Calculated properties

DFT (PBE) gives Cu2Pt (P-3m1) a cell volume per atom of 13.4 Å³/atom. PET-OMAD-S+D3(BJ) (machine-learned potential) gives Ga5In2P7 (R3m) (+4.5% [1-100] uniaxial strain) a cell volume per atom of 21.4 Å³/atom. PBE+D3(BJ) gives TiSnSe4 (P-3m1) (+0.5% biaxial strain in the (0001) plane) a cell volume per atom of 23.2 Å³/atom. PET-OMat-S (machine-learned potential) gives B6Ni20Sn3 (Fm-3m) a cell volume per atom of 10.5 Å³/atom. Measurements on B6Ni20Sn3 (Fm-3m) find a volume of 10.26 Å³/atom (diffraction). rigid-ion Morse (force field) gives GeO4Zr (Pmn21) (+3% biaxial strain parallel to (100)) a cell volume per atom of 11.5 Å³/atom. In experiments on unstrained GeO4Zr (I41/a), the volume is 10.41 Å³/atom (diffraction). DFT (PBEsol) predicts that C2SiW (P-4m2) has a cell volume per atom of 11.7 Å³/atom. DFT (PBEsol) predicts that paraelectric LiNbO3 (R-3c) (+2% uniaxial strain along [1-100]) has a cell volume per atom of 10.7 Å³/atom. When unstrained LiNbO3 (R-3c) is measured, the volume is 10.29 Å³/atom (diffraction). DFT (PBE) gives TaNbCo4 (P-6m2) (-1.6% biaxial strain in the (0001) plane) a cell volume per atom of 12.4 Å³/atom. CHGNet 0.3.0+D3(BJ) (machine-learned potential) predicts that LaNbO8TaY (P2) (+0.75% biaxial strain parallel to (001)) has a cell volume per atom of 13.2 Å³/atom. r2SCAN meta-GGA predicts that LuNbO4 (P2/c) has a cell volume per atom of 11.8 Å³/atom. PET-MAD-S 1.6 (machine-learned potential) predicts that ZrWMo2N4 (P2/m) (+1.5% uniaxial strain along [010]) has a cell volume per atom of 10.6 Å³/atom. DFT (PBEsol) predicts that AlN2Sc (C2/m) has a cell volume per atom of 9.8 Å³/atom. DFT-LDA predicts that Ga2InN4Sb (P-42m) has a cell volume per atom of 13.9 Å³/atom. PET-OMat-S (machine-learned potential) predicts that CoLa2O6Ti (Fm-3m) has a cell volume per atom of 12.1 Å³/atom. r2SCAN meta-GGA predicts that O2Ti (C2221) has a cell volume per atom of 24.2 Å³/atom. When O2Ti (P42/mnm) is measured, the volume is 10.41 Å³/atom (diffraction). DFT (PBEsol) predicts that GaN4ScY2 (R3m) has a cell volume per atom of 12.3 Å³/atom.